Computed values

At the r²SCAN level, CuBSSe in No. 9 shows a static dielectric constant of 10.
At the GGA-PBEsol level, PbB2Se3S in C2 shows a static dielectric constant of 29.
According to GGA-PBEsol, lithium yttrium rhodium antimonide (LiYRhSb) in No. 216 (remark: doubtful) has a static dielectric constant of 29.
At the r²SCAN level, MgCd3Se2S2 in No. 35 shows a static dielectric constant of 9.
At the r²SCAN level, sodium aluminum phosphide (Na3AlP2) in No. 72 shows a static dielectric constant of 15.
At the AM05 level, rhombohedral LaGaO3 in No. 167 shows a static dielectric constant of 37. Experimentally, LaGaO3 (Pnma) has a static permittivity of 25 (single crystal).
According to GGA-PBEsol, CsKZrF6 in P312 has a static dielectric constant of 6.
According to r²SCAN, MgCd4S2Se3 in R3m (remark: doubtful) has a static dielectric constant of 9.
According to r²SCAN, BaNiF6 in R-3m (+1% uniaxial strain along [1-100]) has a static dielectric constant of 8.
At the GGA-PBEsol level, Zn3STe2 in Cmc21 shows a static dielectric constant of 11.
At the r2SCAN+D3(BJ) level, strontium tin oxide (SrSnO3) in No. 74 (+2.25% shear strain between [010] and [100]) shows a static dielectric constant of 17. When unstrained SrSnO3 (Pnma) is measured, the static permittivity is 12 (ceramic).
According to r²SCAN, strontium zirconium oxide (Sr6ZrO8) in No. 225 has a static dielectric constant of 14.